Net moment: calculated and measured

UIrSi3 (I4mm): calculated: DFT-PBE 0 μB/atom; DFT-r2SCAN 0 μB/atom; MS-PBEl 0.466 μB/atom; DFT-PBEsol 0.44 μB/atom; PBEsol+D3(BJ) 0.44 μB/atom; DFT-HSE06 0.486 μB/atom; MS0 0.487 μB/atom; DFT (LDA) 0.404 μB/atom | expt.: 0.132 μB (saturation moment per atom, single crystal, in a saturating field, along c, 2 K, magnetisation)
orthorhombic YbFeO3 (Pnma): calculated: DFT-HSE06 1.2 μB/atom | expt.: 0.009 μB (saturation moment per atom, orthoferrite, in a saturating field, weak ferromagnetic moment of canted antiferromagnet)
spinel HgCr2Se4: calculated: r²SCANh 0.857 μB/atom; DFT-PBE 0.857 μB/atom; r²SCAN+rVV10 0.857 μB/atom; DFT-r2SCAN 0.857 μB/atom; B3LYP 0.857 μB/atom; PBE0 0.857 μB/atom; DFT-PBEsol 0.856 μB/atom; DFT-HSE06 0.857 μB/atom | expt.: 0.806 μB (saturation moment per atom, spinel)
Cu3Au-type MnPt3: calculated: DFT-PBE 1.058 μB/atom; LDA (VWN) 1.039 μB/atom; HLE17 1.238 μB/atom; DFT-PBEsol 1.048 μB/atom; SCAN 1.138 μB/atom; PW91 1.067 μB/atom; WC 1.043 μB/atom; DFT (LDA) 1.023 μB/atom | expt.: 1.03 μB (saturation moment per atom, Cu3Au type, 77 K)
CsCl-type FeRh: calculated: PBEsol+SOC 2.104 μB/atom; DFT-r2SCAN 2.201 μB/atom; RPBE 2.12 μB/atom; optB88-vdW 2.09 μB/atom; DFT-HSE06 2.294 μB/atom; DFT-PBEsol 2.099 μB/atom; DFT-PBE 2.108 μB/atom; DFT (LDA) 2.06 μB/atom | expt.: 1.85 μB (saturation moment per atom, CsCl-type, polycrystal, 52.0 at.% Rh; high-temperature ferromagnetic phase, extrapolated to 0 K, magnetization)
Co2TlS2 (I4/mmm): calculated: rev-vdW-DF2 0.339 μB/atom; DFT-PBEsol 0.336 μB/atom; DFT (LDA) 0.276 μB/atom | expt.: 0.328 μB/atom (from the saturation magnetisation)
monoclinic BiMnO3 (C2/c): calculated: DFT-PBEsol 0.8 μB/atom; r²SCAN+rVV10 0.8 μB/atom; vdW-DF2 0.8 μB/atom; PBE+D3 0.8 μB/atom; vdW-DF3-opt2 0.8 μB/atom; r²SCANh 0.8 μB/atom; DFT-PBE 0.8 μB/atom; DFT-r2SCAN 0.8 μB/atom | expt.: 0.72 μB (saturation moment per atom, monoclinic distorted perovskite, ceramic, 5 K, magnetometry); 0.784 μB (saturation moment per atom, monoclinic distorted perovskite, magnetization)
Gd3CoNi (C2/m): calculated: PBE+U 4.437 μB/atom; DFT-r2SCAN 4.472 μB/atom | expt.: 4.42 μB/atom (in a field of 70 kOe, at 5 K, by magnetisation measurements, on a polycrystal)
MnRuAs (P-62m): calculated: DFT (LDA) 1.3 μB/atom; PBE+rVV10L 1.334 μB/atom; LAK 1.372 μB/atom; DFT-PBE 1.326 μB/atom; revPBE 1.327 μB/atom; DFT-r2SCAN 1.354 μB/atom; r²SCAN+rVV10 1.367 μB/atom; DFT-PBEsol 1.306 μB/atom | expt.: 1.32 μB/atom (from the saturation magnetisation); 1.3 μB (saturation moment per atom, Fe2P type)
quaternary Heusler CrFeCoGa (F-43m): calculated: DFT-r2SCAN 0.5 μB/atom; DFT (LDA) 0.505 μB/atom; DFT-PBEsol 0.503 μB/atom | expt.: 0.5175 μB (saturation moment per atom, cubic quaternary Heusler, LiMgPdSn type, 8 K, magnetisation isotherm)
D03 Fe3Ge: calculated: LDA+SOC 1.223 μB/atom; DFT-PBE 1.358 μB/atom; DFT-HSE06 2.066 μB/atom; DFT-r2SCAN 1.795 μB/atom; r²SCAN+rVV10 1.776 μB/atom; DFT (LDA) 1.23 μB/atom; PBEsol+SOC 1.411 μB/atom; HLE17 1.77 μB/atom | expt.: 1.323 μB (saturation moment per atom, saturation magnetisation)
UIrGa (P-62m): calculated: DFT-r2SCAN 0 μB/atom | expt.: 0.333 μB (saturation moment per atom, Fe2P type, polycrystal, 4.2 K, spontaneous moment)